Task: estimate the LDA result for Mo<sub>2</sub>Nb<sub>2</sub>O<sub>11</sub> (R-3m) (remark: doubtful: it includes the strain energy of another functional's geometry).
Answer: ΔH<sub>f</sub> -2.60 eV/atom

Q: What does r2SCAN give for C<sub>2</sub>N<sub>3</sub>Nb<sub>3</sub>Zr<sub>2</sub> (R3m)?
A: The ΔH<sub>f</sub> is -1.30 eV/atom.

Q: What does PBEsol give for BePbSSe (Pmm2)?
A: The ΔH<sub>f</sub> is -0.44 eV/atom.

Task: estimate the PET-OMat-S (machine-learned potential) result for Cd<sub>13</sub>K (Fm-3c).
Answer: ΔH<sub>f</sub> -0.05 eV/atom

Q: What does r2SCAN give for HfMoN (Pmn21) (remark: doubtful: it includes the strain energy of another functional's geometry)?
A: The ΔH<sub>f</sub> is -0.93 eV/atom.

Task: estimate the PBE result for Ga<sub>3</sub>In<sub>4</sub>P<sub>7</sub> (R3m).
Answer: ΔH<sub>f</sub> -0.28 eV/atom

Q: What does PBEsol give for As<sub>2</sub>IS<sub>4</sub>Sc (P4/mmm)?
A: The ΔH<sub>f</sub> is -0.56 eV/atom.

Q: What does PBEsol give for AsMgNa (P4/nmm)?
A: The ΔH<sub>f</sub> is -0.62 eV/atom.

Q: What does MACE-MPA-0 (machine-learned potential) give for AgBiO2 (P4mm) (remark: doubtful: it relaxed to a cell whose proportions differ from the given one's by over 8%)?
A: The ΔH<sub>f</sub> is -0.72 eV/atom.

Task: estimate the LDA result for B<sub>5</sub>InN<sub>6</sub> (P-62m) (remark: doubtful: it includes the strain energy of another functional's geometry).
Answer: ΔH<sub>f</sub> -1.15 eV/atom

Task: estimate the PET-OMat-S (machine-learned potential) result for HfZn2Al (P4/mmm).
Answer: ΔH<sub>f</sub> -0.32 eV/atom

Q: What does PBEsol give for BeCdSSe (R3m)?
A: The ΔH<sub>f</sub> is -0.68 eV/atom.

Task: estimate the PBE+D3(BJ) result for VSn2S3Se3 (P3m1).
Answer: ΔH<sub>f</sub> -0.50 eV/atom

Q: What does SCAN give for lithium gallium sulfide (R-3m)?
A: The ΔH<sub>f</sub> is -1.04 eV/atom.

Q: What does PBE+D3 give for Bi<sub>2</sub>Cd<sub>2</sub>O<sub>7</sub> (Fd-3m) (remark: doubtful: it includes the strain energy of another functional's geometry)?
A: The ΔH<sub>f</sub> is -0.73 eV/atom.

Task: estimate the r2SCAN result for ordered PbHf<sub>0.5</sub>Zr<sub>0.5</sub>O<sub>3</sub> (P4/mmm) (remark: doubtful: it includes the strain energy of another functional's geometry).
Answer: ΔH<sub>f</sub> -2.78 eV/atom

Task: estimate the r2SCAN result for CMoSiTa (R3m).
Answer: ΔH<sub>f</sub> -0.21 eV/atom

Task: estimate the PBEsol result for CSiW<sub>2</sub> (P-6m2).
Answer: ΔH<sub>f</sub> -0.06 eV/atom

Task: estimate the r2SCAN result for Al<sub>2</sub>CoRu (Fm-3m) (remark: doubtful: it includes the strain energy of another functional's geometry).
Answer: ΔH<sub>f</sub> -0.66 eV/atom

Q: What does PBEsol give for Ba<sub>3</sub>GeS<sub>4</sub> (Pm-3m)?
A: The ΔH<sub>f</sub> is -1.49 eV/atom.

Task: estimate the LDA result for NiPd (Pmmn) (FM ordering).
Answer: ΔH<sub>f</sub> 0.06 eV/atom

Task: estimate the LDA result for 2H-tungsten telluride.
Answer: ΔH<sub>f</sub> 0.00 eV/atom
Measurements on WTe2 (Pmn21) find a formation enthalpy of -38 kJ/mol (single crystal, 298.15 K, fluorine combustion calorimetry).

Task: estimate the PBEsol result for TiZr (Pmmn).
Answer: ΔH<sub>f</sub> 0.08 eV/atom

Q: What does PBE give for Fe4Co3Ni (P4/mmm)?
A: The ΔH<sub>f</sub> is -0.03 eV/atom.

Task: estimate the PBEsol result for Na3NbO8 (I-42m).
Answer: ΔH<sub>f</sub> -1.37 eV/atom

Task: estimate the r2SCAN result for TiSb (Fm-3m).
Answer: ΔH<sub>f</sub> -0.38 eV/atom
As measured, TiSb (P63/mmc) has a formation enthalpy of -126.6 kJ/mol, or -0.6561 eV/atom (powder, 298 K, high-temperature direct synthesis calorimetry).

Q: What does PBE give for La2PtTiS6 (Fm-3m)?
A: The ΔH<sub>f</sub> is -1.21 eV/atom.

Q: What does PBEsol give for AsSSbTe<sub>2</sub> (R3m)?
A: The ΔH<sub>f</sub> is 0.03 eV/atom.

Q: What does LDA give for S<sub>2</sub>Se<sub>2</sub>SnTi (Pm) (remark: doubtful: it includes the strain energy of another functional's geometry)?
A: The ΔH<sub>f</sub> is -0.86 eV/atom.

Task: estimate the PBE result for BaCrO2 (P4/mmm).
Answer: ΔH<sub>f</sub> -2.04 eV/atom

Task: estimate the LDA result for ilmenite-type magnesium metagermanate (R-3) (remark: doubtful: it includes the strain energy of another functional's geometry).
Answer: ΔH<sub>f</sub> -2.39 eV/atom
In the lab, MgGeO3 (phase not stated) shows a formation enthalpy of -2.5046 eV/atom (298 K).

Task: estimate the r2SCAN+rVV10 result for ordered Sn<sub>0.375</sub>Si<sub>0.625</sub> (Cm) (remark: doubtful: it includes the strain energy of another functional's geometry).
Answer: ΔH<sub>f</sub> 0.20 eV/atom